First-principles data

LDA predicts that a sheet of WSSe (R3m) (3 layers) (remark: doubtful) has an ionization potential of 5.84 eV.
PBE predicts that the rhombohedral ordered Mg₀.₅Zn₀.₅O(11-20) surface (R-3m) (film thickness 4.5 Å) has an ionization potential of 4.00 eV.
TPSS gives the β-silver selenide(100) surface (film thickness 9.0 Å) an ionization potential of 5.21 eV.
PBE+D3 gives a sheet of monoclinic BiSbS₃ (Cm) (2 monolayers) (remark: doubtful) an ionization potential of 5.82 eV.
PBE gives the (110) surface of CuInTe2 (I-42d) (4.5 Å film) an ionization potential of 4.81 eV.
PBE+D3(BJ) predicts that the trigonal ordered Ga₀.₅Al₀.₅P(11-20) surface (P3m1) (film thickness 3.8 Å) has an ionization potential of 5.74 eV.
r2SCAN predicts that the (11-20) surface of InAlP2 (R3m) (9.9 Å film) has an ionization potential of 5.65 eV.
PBEsol gives the (010) surface of InGa3AlAs5 (Imm2) (4.1 Å film) an ionization potential of 5.12 eV.
HSE06@PBE gives a (110) film of InSb (indium antimonide) (roughly 12 Å in thickness, outermost Sb sites occupied by Bi) an ionization potential of 4.40 eV.
revPBE gives a (0001) film of Sb (antimony) (roughly 7 Å in thickness, outermost Sb sites occupied by Bi) an ionization potential of 3.33 eV.
rVV10 predicts that a sheet of orthorhombic Cu₂SO₄ (copper(I) sulfate) (Fddd) (1-layer) has an ionization potential of 5.65 eV.
PW91 predicts that the rutile titanium dioxide(001) surface (P4₂/mnm) (film thickness 5.9 Å) has an ionization potential of 6.76 eV. In the lab, the (001) surface of TiO2 (P42/mnm) shows an ionisation energy of 7.57 eV (single crystal, (001) face, UPS work function plus XPS valence-band edge).